Simulation summary

## tetragonal Sr2Ag2SeSF2 (P4/nmm)
r2SCAN+rVV10 results
E_f: -2.29 eV per atom

## V2O5 (C2)
r2SCAN+rVV10 results
E_f: -2.46 eV per atom
measured: V2O5 (Pmmn): formation enthalpy = -1551 kJ/mol (powder, 298 K, standard enthalpy quoted from the CRC Handbook)

## tetragonal Na2CdOsN4 (I-42m)
r2SCAN results
E_f: 0.04 eV per atom

## hexagonal molybdic oxide (P63/m)
r2SCAN+U+rVV10 results
E_f: -1.82 eV per atom
measured: MoO3 (Pnma): formation enthalpy = -180 kcal/mol

## triclinic Ti8Sn15TeO48 (P1)
HSE06 results
E_f: -2.12 eV per atom

## orthorhombic Ti12Al7Si17 (Amm2)
PBEsol results
E_f: -0.62 eV per atom

## cubic VMnCo2 (Fm-3m)
r2SCAN results
E_f: -0.21 eV per atom

## Ag4WS5 (I-4)
r2SCAN+rVV10 results
E_f: -0.23 eV per atom

## orthorhombic Cs3Li2CuTe3 (Cmme)
HSE06+D3 results
E_f: -1.06 eV per atom

## tetragonal K2InAlSe4 (I-42m)
r2SCAN+rVV10 results
E_f: -1.21 eV per atom

## tetragonal Ba3SiTeSe4 (I4/mcm)
r2SCAN results
E_f: -1.75 eV per atom

## hexagonal CaSmHf3N5 (P63mc)
r2SCAN results
E_f: -1.80 eV per atom

## cubic Mg16Pt9 (F-43m)
r2SCAN results
E_f: -0.72 eV per atom

## monoclinic PdRuSbTe3 (P21)
r2SCAN+rVV10 results
E_f: -0.34 eV per atom

## tetragonal ScMnP (P4/nmm)
r2SCAN results
E_f: -1.07 eV per atom

## tetragonal BaMn4O8 (I4/m)
r2SCAN results
E_f: -2.23 eV per atom

## orthorhombic Ca4SnSiO4 (Pmn21)
r2SCAN results
E_f: -2.47 eV per atom

## cubic LiScPd2 (Fm-3m)
r2SCAN results
E_f: -0.72 eV per atom

## TlCa5Co2(SeO3)8 (C2)
r2SCAN+U results
E_f: -1.72 eV per atom

## monoclinic K2MnBAsO6 (P21)
r2SCAN+U results
E_f: -2.09 eV per atom

## cubic ScZr7C8 (Fm-3m)
r2SCAN results
E_f: -0.93 eV per atom

## TiTaO4 (P21)
SCAN results
E_f: -3.12 eV per atom

## orthorhombic PtSbAs (Pbca)
r2SCAN+rVV10 results
E_f: -0.53 eV per atom

## orthorhombic NaCrSnO4 (Pmc21)
r2SCAN results
E_f: -2.09 eV per atom